DFT results

Compound	Space group	System	Theory	Remark	Result	experimental value
Hf3Pd2Al3	#189	-3% uniaxial deformation along [1-100]	r²SCAN+rVV10	-	density of states within about 0.2 eV of the Fermi energy 0.506 states/eV per atom	-
Hf2Ti4NiSb	#6	-0.8% (100) biaxial strain	DFT (PBEsol)	-	density of states within about 0.2 eV of the Fermi energy 0.932 states/eV per atom; strain energy per atom 1.711 meV atom⁻¹; average in-plane stress (σxx + σyy)/2 (tensile > 0) -2.102 GPa	-
CdHgZn2S4	#39	-	PBE0-1/3	-	theoretical band gap 3.4 eV	-
Na2ScInCl6	#146	+2.25% uniaxial deformation along [1-100]	DFT (PBEsol)	doubtful	directional harmonic mean hole mass ⟨1/mh*⟩⁻¹ 8.088 m_e	-
Nb3VAs4Te4	#5	at a pressure of 6 GPa	DFT (PBEsol)	-	total magnetic moment per atom 0.0 μ_B/atom	-
TiCuPt3Al	Amm2	-	DFT-LDA	-	theoretical band gap 0.0 eV	-
Ba2CuNi3P8	P-4m2	-3.6% uniaxial strain along [110]	PET-MAD-S 1.6 (machine-learned potential)	-	strain energy per atom 9.201 meV atom⁻¹; uniaxial stress (+ tensile, − compressive) -4.474 GPa	-
Co5Pd	P4/mmm	-1.5% biaxial strain in the (110) plane	EAM (force field)	-	volume per atom 12 Å³ per atom	-
Sr2Ni3Sb4	#115	-	WC	doubtful: it includes the strain energy of another functional's geometry	E_f -0.6 eV per atom	-
A15-type V3Ge	-	under uniaxial strain of +1.5% in the [110] direction, other dimensions fixed	r2SCAN meta-GGA	-	density of states within about 0.2 eV of the Fermi energy 1.395 states/eV per atom; strain energy per atom 2.107 meV atom⁻¹; uniaxial stress (+ tensile, − compressive) 3.805 GPa	-
TiMnFe4	F-43m	-	SevenNet-0 (machine-learned potential)	-	compression modulus 106 GPa	-
Co4PtNiAl2	Cmmm	-	MACE-MPA-0 (machine-learned potential)	-	E_f -0.3 eV per atom	-
SnZnS2	#186	lattice fixed to that of SnZnSe2	HSE06 hybrid DFT	-	theoretical smallest valence-to-conduction band gap at the same k-point 1.950 eV	-
Fe4PtNi	Cmmm	-	MVS	-	total magnetic moment per atom 2.1 μ_B/atom	-
α-AgGaO2	#166	-0.8% uniaxial deformation along [0001]	DFT (PBEsol)	-	theoretical smallest valence-to-conduction band gap at the same k-point 1.927 eV	unstrained AgGaO2 (β, cristobalite structure, Pna21): band gap 2.18 eV
CaHfO3	#194	-	DFT (PBEsol)	-	volume per atom 14 Å³ per atom	-
HfPtTe4	#1	-	r²SCAN+D3(BJ)	-	density 8.432 g/cm^3; average nearest-neighbour interatomic distance 2.725 angstrom; lattice parameter a 7.634 angstrom; lattice constant b 7.776 angstrom; c-axis lattice parameter 12.42 angstrom; Te-site bond length averaged over the 3 nearest neighbours 2.797 angstrom	-
CS2	#167	-	DFT-LDA	-	theoretical smallest valence-to-conduction band gap at the same k-point 3.159 eV	-
C4H2N4S4	#15	at a pressure of 3 GPa	rVV10	-	volume per atom 12 Å³ per atom	C4H2N4S4 (C2/c) at ambient pressure: volume 15.05 Å³/atom (291 K, diffraction)
In4Ga2Te3Se3	#156	at a pressure of 8 GPa	HSE06+D3	-	theoretical band gap 0.8 eV	-
ScAgV2O7	#5	-1.6% uniaxial deformation along [100]	HSE06 hybrid DFT	-	theoretical band gap 3.4 eV	-
BaSrBi4O12	#12	+1.6% (001) biaxial strain	optPBE-vdW	-	CBM effective mass 0.42 m_e	-
NbCr3C4	#221	-3% (001) biaxial strain	PET-OMat-S (machine-learned potential)	-	strain energy per atom 27.02 meV atom⁻¹; average in-plane stress (σxx + σyy)/2 (tensile > 0) -17.21 GPa	-
AgCu2In4	R-3m	-	r2SCAN meta-GGA	-	theoretical band gap 0.0 eV	-